First-principles data

BiLu3O6 (Ia-3) / the study of doping limits (r²SCAN, against HSE06's band edges) / p-type doping limit relative to the valence band maximum 0.26 eV / n-type Fermi-level limit below E_C 1.68 eV
rock-salt PSc (Fm-3m) / r²SCAN+rVV10 / D_calc 3.38 g/cm^3 / energy of cohesion 5.59 eV per atom / Fermi-level density of states 0.105 per eV per atom [experiment: density 3.365 g/cm³ (NaCl type, powder, x-ray density), cohesive energy 1062 kJ/mol (heats of formation)]
Al2TeTi4 (P4/nmm) / DFT (r2SCAN) / formation energy -0.48 eV per atom
SrNiP2O7 (P21/c) / r²SCAN+U (remark: the magnetic order is undecided) / largest local moment 1.71 Bohr magnetons / saturation magnetic polarisation J_s 0.00 T / magnetic energy difference ΔE = E_other − E_FM (lowest-energy other order) -1 meV per magnetic atom
MnSi6Ta2 (Immm) / DFT (r2SCAN) / D_calc 7.91 g/cm^3 / formation energy ΔE_cp relative to the most competing phases 109 meV per atom / energy of cohesion 5.52 eV per atom / Fermi-level density of states 0.22 per eV per atom
Al4CuLi3O24Si8 (P2) / DFT (r2SCAN) / shear modulus 85 GPa / Young's modulus E 213 GPa
Cr3HfIn2Se16Ti2Tl4 (C2) / DFT (r2SCAN) / cell volume per atom 27.1 Å^3/atom
CoNi3Sb4 (Pmma) / DFT (r2SCAN) / D_calc 8.81 g/cm^3 / formation energy ΔE_cp relative to the most competing phases 16 meV per atom / energy of cohesion 3.81 eV per atom / Fermi-level density of states 0.44 per eV per atom
KGdSiO4 (Pnma) / an estimate of Ce³⁺'s light (PBEsol ΔSCF and a learned potential's force constants, scaled to measurement) / estimated photon energy of 5d → 4f emission from trivalent cerium 3.12 eV
F5H4Li (I4/m) / r²SCAN+rVV10 / calculated bandgap 8.61 eV
La2NiHfO6 (P21/c) / r²SCAN+U+rVV10, without spin-orbit coupling, over all directions / electron effective mass m* 16.66 m_0
Hf10O21Sn (P-1) / DFT (r2SCAN) / area-averaged γ of the equilibrium crystal shape (ECS) 0.52 J/m² / dominant facet family's share of the equilibrium crystal shape (ECS) area 75 % / flatness of the equilibrium crystal shape 5.47 / elongation of the crystal's equilibrium form 1.13 / particle sphericity from the Wulff construction 0.56 / E_form (5 nm NP) -3.536 eV per atom
Al2Ba2Be2O7 (P312) / DFT (r2SCAN) / formation energy -3.14 eV per atom
CaSb4TeY4 (I4/m), H_i / DFT (r2SCAN) (remark: in a cell of 10 atoms) / binding energy for single-H insertion -1.07 eV / partial atomic volume of a single added H atom 1.4 Å³
Pb16PdZr3Ti12O48 (P4mm) / r²SCANh / calculated bandgap 2.00 eV
BeGa23Nb5O48P (Cm) / r²SCAN, without spin-orbit coupling, averaged at 300 K, over all directions / average effective mass of holes 24.19 m_0